DFT results

Formula  Space group  Method  Bulk modulus [GPa]  measured
BeGePAs  R3m, no. 160  MACE-MPA-0 (machine-learned potential)  85  -
Hf4AgZnAl4Ga2  P-1, no. 2  PET-OMAD-S (machine-learned potential)  117  -
TaVN2  P-6, no. 174  PET-MAD-S 1.6 (machine-learned potential)  308  -
rock-salt scandium(III) nitride  -  r2SCAN+D3(BJ)  218  bulk modulus 221 GPa (powder, synchrotron XRD in a diamond anvil cell to 53.9 GPa)
InAu2BiSb2  R3m, no. 160  PET-OMat-S (machine-learned potential)  60  -
TbYAl8  Imm2, no. 44  PET-OMat-S (machine-learned potential)  75  -
Ti4Fe5CoGa2  Amm2, no. 38  SevenNet-0 (machine-learned potential)  151  -
In4B2As3P3  P1, no. 1  PET-OMAD-S (machine-learned potential)  76  -